First-principles data

Q: What does HSE06 hybrid DFT give for rhombohedral V3Mo2 [R-3m, no. 166] (-0.75% uniaxial strain parallel to [0001]) (remark: without LO-TO splitting)?
A: The highest Γ-point phonon frequency is 284 cm-1.

Q: What does SevenNet-l3i5 (machine-learned potential) give for rhombohedral Mg2Ga2O5 [R3m, no. 160] (remark: without LO-TO splitting)?
A: The highest Γ-point phonon frequency is 634 cm-1.

Q: What does MACE-MPA-0 (machine-learned potential) give for monoclinic CdSnSiO5 [C2/c, no. 15] (4 GPa) (remark: without LO-TO splitting)?
A: The highest Γ-point phonon frequency is 925 cm-1.

Task: estimate the DFT (PBEsol) result for cubic RhPdCuAl [F-43m, no. 216] (biaxial ε_∥ = +2%, (111) plane) (remark: without LO-TO splitting).
Answer: highest Γ-point phonon frequency 306 cm-1

Task: estimate the r2SCAN meta-GGA result for trigonal Hg3Zn3Se5Te [P3m1, no. 156] (remark: without LO-TO splitting).
Answer: highest Γ-point phonon frequency 227 cm-1

Q: What does SevenNet-l3i5 (machine-learned potential) give for trigonal SrRhO6I [P312, no. 149] (remark: without LO-TO splitting)?
A: The highest Γ-point phonon frequency is 613 cm-1.

Task: estimate the r2SCAN meta-GGA result for tetragonal La2AsS [P4/mmm, no. 123] (remark: without LO-TO splitting).
Answer: highest Γ-point phonon frequency 221 cm-1

Q: What does HISS give for Ti2CSi MAX phase (biaxial ε_∥ = +0.5%, (0001) plane) (remark: without LO-TO splitting)?
A: The highest Γ-point phonon frequency is 662 cm-1.

When TaAs (I41md) is measured, the highest zone-centre phonon is 261 cm⁻¹ (at room temperature, by polarised Raman scattering, on a single crystal).
Q: What does MACE-MPA-0 (machine-learned potential) give for TaAs [I41md] (+1.5% shear strain between [001] and [110]) (remark: without LO-TO splitting)?
A: The highest Γ-point phonon frequency is 258 cm-1.

Q: What does PET-OMAD-S (machine-learned potential) give for hexagonal MgMoN2 [P63/mmc, no. 194] (6 GPa) (remark: without LO-TO splitting)?
A: The highest Γ-point phonon frequency is 814 cm-1.

Q: What does DFT (PBEsol) give for B7N4P3 [I-4m2] (at 1.5 GPa) (remark: without LO-TO splitting)?
A: The highest Γ-point phonon frequency is 1063 cm-1.

Q: What does MACE-MPA-0 (machine-learned potential) give for tetragonal ordered Ba0.5Ca0.5NiSi [P4mm, no. 99] (remark: without LO-TO splitting)?
A: The highest Γ-point phonon frequency is 278 cm-1.